DFT results

BiY$_3$Cl$_{12}$ (Im$\bar{3}$m) | r2SCAN (remark: doubtful: the cell and its end members may not have kept one structure) | alloy formation enthalpy from the Pm$\bar{3}$m parent compounds BiCl$_3$ and YCl$_3$: 9.404 meV/atom
ordered Sr$_{0.5}$Ca$_{0.5}$Mg$_2$ (P6$_3$mc) | PET-MAD-S 1.6 (machine-learned potential) | Voigt–Reuss–Hill shear modulus: 17.77 GPa | Young's modulus E in the Hill approximation: 43.37 GPa | ω$_{max}$(Γ) of the simulation cell: 250.2 cm^-1 | alloy formation enthalpy from the P63/mmc parent compounds CaMg$_2$ and SrMg$_2$: 1.934 meV/atom | VRH Poisson's ratio: 0.220 | polycrystalline longitudinal elastic wave velocity v$_l$: 4.913 km/s
MoSSe (Cm), sheet, 1 layer | r²SCAN+D3(BJ) (remark: doubtful) | ionization potential (IP): 5.63 eV
AuYS2 (P3m1), (11-20) surface, 8.8 Å film | r2SCAN (remark: doubtful: the cells may differ in a second way, such as a distortion that only some of them made, so their differences needn't come from the stated change) | theoretical lowest direct bandgap: 1.029 eV
Mo$_3$NbS$_8$ (P$\bar{6}$m2), neutral S vacancy (V$_{\mathrm{S}}$) (site 1 of 4), 36-atom supercell | optB88-vdW | electronic density of states near the Fermi level (within about 0.4 eV): 0.240 states/eV per atom
sodium tetrathiostannate (P$\bar{4}$2$_1$c) | PBE | formation energy per atom: -0.97 eV atom⁻¹
Si$_4$Ge$_3$C (P$\bar{4}$3m), neutral C vacancy (V$_{\mathrm{C}}$), 32-atom supercell | PBE | electronic density of states near the Fermi level (within about 0.4 eV): 0.223 states/eV per atom
Sn$_3$TiS$_8$ (R$\bar{3}$m), neutral S vacancy (V$_{\mathrm{S}}$) (next to 3 Sn), 24-atom supercell | r2SCAN | average outward movement of the atoms coordinating the defect site: 0.056 angstrom | largest host-atom relaxation distance: 0.503 angstrom
MoWSe$_2$Te$_2$ (P3m1) | PBE+D3(BJ) | lattice parameter along the a axis: 3.382 angstrom | lattice parameter c: 13.18 angstrom
tetragonal BTO | PBEsol | cell volume per atom: 12.8 Å^3/atom [experiment: volume = 12.85 Å³/atom (diffraction)]
(11$\bar{2}$0) ordered ZnSe$_{0.5}$S$_{0.5}$ surface (P3m1), 5.8-Å-thick slab | PBE0+D3(BJ)-ATM | ionization potential (IP): 7.01 eV
rhombohedral Sb2Te3 (R-3m), sheet, 1 layer | LDA | ionization potential (IP): 5.12 eV
Ga$_3$InAl$_2$Sb$_6$ (P31m), Pb substituting for Ga (Pb$_{\mathrm{Ga}}$), sublattice concentration 1/9 | PBEsol (remark: doubtful) | energy of substitution: 0.90 eV
ordered Sn$_{0.125}$Si$_{0.875}$ (Cm) | PBEsol | ω$_{max}$(Γ) of the simulation cell: 486.4 cm^-1 | ΔH$_{mix}$ from the P63/mmc end members Si and Sn: 74.26 meV/atom
(111) diamond cubic silicon surface (Fd$\bar{3}$m), H-passivated thin film, t = 9.4 Å | r2SCAN | surface formation energy with respect to the bulk and H$_2$ molecules: 0.122 J/m²
MoGeSi (P2$_1$/m) | PET-OMat-S (machine-learned potential) | Voigt–Reuss–Hill shear modulus: 105.0 GPa | Young's modulus E in the Hill approximation: 259.6 GPa